KPtSb [P6₃/mmc] was studied in r2SCAN+rVV10, where its volume equals 29.5 Å³/atom.
Cs₃NF₆ [P1̄] was studied in r2SCAN, where its volume equals 22.9 Å³/atom.
Within r2SCAN+U, V(OH)Br [I4₁md] is found to have a volume of 15.4 Å³/atom.
Within r2SCAN+U, Sr2MnInO5 [Ima2] is found to have a volume of 14.9 Å³/atom.
Cs2Li2Hg3S5 [Cm] was studied in r2SCAN, where its volume equals 26.8 Å³/atom.
Within r2SCAN+rVV10, LiCu₂As₂ [C2/m] (spin-unpolarized) is found to have a volume of 16.2 Å³/atom.
Within r2SCAN+rVV10, NaCdAs [P63/mmc] is found to have a volume of 23.4 Å³/atom. Measurements on NaCdAs (Pnma) find a volume of 22.71 Å³/atom (diffraction).
Au₂ThCl₆ [Ibam] was studied in r2SCAN+rVV10, where its volume equals 27.9 Å³/atom.
RuAsS [Fdd2] was studied in r2SCAN, where its volume equals 16.3 Å³/atom.
FePdF₄ [Cmmm] was studied in r2SCAN+U, where its volume equals 13.1 Å³/atom.
Cs₂Pd₃Se₄ [Fmmm] was studied in PBE, where its volume equals 31.0 Å³/atom.
Within r2SCAN, URhPtAlSi [P4/nmm] is found to have a volume of 17.6 Å³/atom.